anti-CdCl2-type Cs2O, at a pressure of 1.5 GPa by PBE+D3 -> V/N 31.6 Å³/atom; vs measured: Cs2O (R-3m) at ambient pressure: volume = 33.10 Å³/atom (diffraction)